CuScF4 [R-3m]; PBE; mean electron mass 0.60 m_e
Li$_{2}$TaSbO$_{6}$ [R-3]; PBE; volume 11 Å³/atom
SnS$_{2}$ [Fd-3m]; GLLB-SC; computed smallest direct gap 2.471 eV; vs experimental value: SnS2 (P-3m1): smallest direct gap = 2.88 eV (optical measurement)
TiNbO$_{4}$ [Pca2$_{1}$], -3.6% biaxial strain in the (100) plane; PBEsol; net moment 0.1 μB/atom
NiCuIn$_{4}$ [I422]; PBEsol; density 8.702 g/cm³; mean distance to the nearest neighbour 2.718 Å; lattice constant a 6.482 Å; lattice constant c 5.282 Å; mean distance from the Ni site to its 10 nearest neighbours 2.734 Å
ordered Hf$_{0.75}$Zr$_{0.25}$ [Pmm2]; PBEsol; volume 22 Å³/atom
TaN [P6$_{3}$mc]; r2SCAN (remark: without LO-TO splitting); top optical phonon 660 cm-1
TaMoSe4, sheet, +2.4% biaxial strain in its plane; PBEsol; mean distance to the nearest neighbour 2.556 Å; height between the outermost atoms 3.288 Å; shortest distance from Ta to its first shell of neighbours 2.578 Å; longest distance from Ta to its first shell of neighbours 2.592 Å
ordered Sc$_{0.8}$In$_{0.2}$N [R-3m]; PBE; computed band gap 0.5 eV
Sr2ZrTiO6 [P4/mmm]; SevenNet-0 (machine-learned potential); volume 14 Å³/atom
Sr$_{2}$NbTiO$_{6}$ [P4/mmm], -1.5% biaxial strain in the (001) plane, other dimensions held; SevenNet-l3i5 (machine-learned potential); energy relative to the unstrained cell 7.742 meV/atom; mean in-plane stress, positive in tension -6.633 GPa
Na$_{3}$AsS$_{4}$ [P-42$_{1}$c]; PBE+D3(BJ); volume 21 Å³/atom
ordered Si$_{3.5}$Ge$_{1.5}$C$_{2}$ [Imm2]; PBEsol; density of states within about 0.4 eV of the Fermi level 0.166 states/eV per atom
ordered Hf$_{0.2}$Zr$_{0.8}$N [I4/m], +3.6% biaxial strain in the (100) plane; MACE-MPA-0 (machine-learned potential); volume 13 Å³/atom
ordered Sn$_{0.75}$Si$_{0.25}$S$_{0.5}$Se$_{1.5}$ [P-3m1], on the lattice of Sn3GeS2Se6; HSE06; computed band gap 1.0 eV
ZnO [F-43m], -1.5% biaxial strain in the (111) plane, other dimensions held; Tersoff (force field); energy relative to the unstrained cell 5.607 meV/atom; mean in-plane stress, positive in tension -5.236 GPa